DFT results

* RuCuBaYO5 [P4mm, tetragonal], (001)-plane biaxial strain: +1.6%: PET-OMat-S (machine-learned potential) volume 14 Å³ per atom
* cesium thallium chromium oxide CsTlCrO3 [Cmcm, orthorhombic]: r²SCAN magnetic moment 0.0 μB per atom
* rhombohedral antimony [R-3m, rhombohedral], (0001)-plane biaxial strain: -0.5%: PBE (remark: without LO-TO splitting) highest zone-center phonon 153 cm⁻¹; vs lab value: unstrained Sb (rhombohedral beta-antimony, R-3m): highest zone-centre phonon = 150.1 cm⁻¹ (Raman microscopy)
* hafnium molybdenum nitride HfMo2N3 [C2/m, monoclinic], [010] axis strained uniaxially by -0.8%: PET-OMat-S (machine-learned potential) volume 11 Å³ per atom
* beryllium tantalum vanadium carbide Be2TaVC2 [P-6m2, hexagonal], (10-10)-plane biaxial strain: +0.75%: PBE density of states within about 0.2 eV of the Fermi level 0.506 states/eV per atom, energy relative to the unstrained cell 1.435 meV/atom, mean in-plane stress, positive in tension 3.458 GPa
* Ag3CuIn2Sn2 [Pm]: PBEsol density of states within about 0.2 eV of the Fermi level 0.382 states/eV per atom
* ZrPCl [P3m1], -0.8% biaxial strain in the (0001) plane: LDA energy relative to the unstrained cell 1.221 meV/atom, mean in-plane stress, positive in tension -1.127 GPa
* barium strontium chromium oxide BaSrCrO3 [Imm2, orthorhombic], 3 GPa: PBEsol volume 15 Å³ per atom
* trigonal LN, [0001] axis strained uniaxially by +0.8%: PBEsol lattice constant a 5.122 Å, lattice constant c 13.92 Å, density 4.657 g/cm³, mean distance to the nearest neighbour 1.917 Å, shortest distance from Nb to its first shell of neighbours 1.883 Å, longest distance from Nb to its first shell of neighbours 2.118 Å; vs lab value: unstrained LiNbO3 (R3c): a = 5.147, c = 13.856 Å (stoichiometric), density = 4.7 g/cm³ (single crystal, Li-deficient)
* hafnium zirconium titanium oxide HfZrTi2O8 [C222, orthorhombic]: PBEsol formation energy -3.3 eV per atom
* GeSiSb2O [Cc, monoclinic], [001] axis strained uniaxially by +1%: PET-OMat-S (machine-learned potential) volume 26 Å³ per atom
* Sr2HfZrO6 [Fm-3m]: r²SCAN formation energy -3.6 eV per atom
* lithium copper fluoride LiCuF2 [P4/mmm, tetragonal]: PBE mean Fermi velocity 2.039 10⁵ m/s
* YSc2InN4 [Pmm2]: PBEsol hole mass (harmonic mean over directions) 0.365 m_e
* hawleyite (cadmium sulphide), [001] axis strained uniaxially by -3%: PBEsol (remark: doubtful) mean electronic relative permittivity 6.488, long-wavelength refractive index (mean over directions) 2.547; vs lab value: unstrained CdS (hawleyite, F-43m): refractive index = 2.5 (at 589 nm); unstrained CdS (zincblende, F-43m): electronic permittivity = 5.27
* RuNi6Al [P4/mmm]: PBE density 8.605 g/cm³, mean distance to the nearest neighbour 2.532 Å, lattice constant a 5.066 Å, lattice constant c 3.611 Å, mean distance from the Ru site to its 12 nearest neighbours 2.539 Å
* C (carbon) [Fd-3m, cubic], (111)-plane biaxial strain: -1%: r2SCAN+D3(BJ) volume 6 Å³ per atom; vs lab value: unstrained C (Fd-3m): volume = 5.67 Å³/atom (313 K, diffraction)
* cadmium zinc selenide CdZnSe2 [P3m1, trigonal], 4 GPa: PBEsol lattice constant a 4.029 Å, lattice constant c 6.724 Å, density 5.897 g/cm³, mean distance to the nearest neighbour 2.443 Å, shortest distance from Se to its first shell of neighbours 2.393 Å, longest distance from Se to its first shell of neighbours 2.566 Å
* AlInNSb [P3m1, trigonal]: PBE lowest optical phonon at the zone centre (negative if imaginary) 60.41 cm⁻¹
* MoTiS2Te2 [P3m1, trigonal]: PBEsol density of states within about 0.2 eV of the Fermi level 0.431 states/eV per atom
* Ti3W3Ru7 intermetallic [R3m, rhombohedral], (0001)-plane biaxial strain: +2.4%: PBEsol density of states within about 0.4 eV of the Fermi level 1.224 states/eV per atom, energy relative to the unstrained cell 20.43 meV/atom, mean in-plane stress, positive in tension 9.057 GPa
* magnesium cadmium zinc selenide MgCd2ZnSe4 [I-4, tetragonal], (001)-plane biaxial strain: +2.4%: GLLB-SC electron effective mass 0.14 electron masses
* cobalt nickel silicide Co3NiSi8 [C2/m, monoclinic]: PBE density of states within about 0.4 eV of the Fermi level 0.266 states/eV per atom
* tungsten manganese cobalt phosphide W3MnCo4P4 [Pm, monoclinic], (010)-plane biaxial strain: +0.8%: PBEsol lattice constant a 5.841 Å, lattice constant b 3.582 Å, lattice constant c 6.703 Å, density 11.44 g/cm³, mean distance to the nearest neighbour 2.266 Å, shortest distance from Mn to its first shell of neighbours 2.367 Å
* magnesium zinc oxide MgZnO2 [P-3m1, trigonal]: r²SCAN lattice constant a 2.996 Å, lattice constant c 14.68 Å, density 5.312 g/cm³, mean distance to the nearest neighbour 2.113 Å
* GaIn3Se3S [P3m1, trigonal], (0001)-plane biaxial strain: +0.5%: PBE0@PBE calculated smallest direct gap 1.607 eV
* GeSnSe4 [P-3m1, trigonal]: PBE+D3(BJ) elastic constant C44 10.48 GPa, Poisson's ratio (Hill average) 0.285
* Na5Cl4Br [I4/mmm, tetragonal]: PBEsol (remark: doubtful) hole mass (harmonic mean over directions) 1.476 m_e
* SnSi2Ge3 [Cc, monoclinic]: PBE formation energy 0.1 eV per atom
* Zr2Mo3C3Sn2 [P3m1, trigonal], 6 GPa: PBE change in volume -4.420 %
* barium strontium tungsten oxide BaSrW2O8 [I-4, tetragonal], (001)-plane biaxial strain: +2.25%: HSE06 calculated smallest direct gap 5.910 eV
* ZrSiC2 [P63mc, hexagonal]: PBE volume 13 Å³ per atom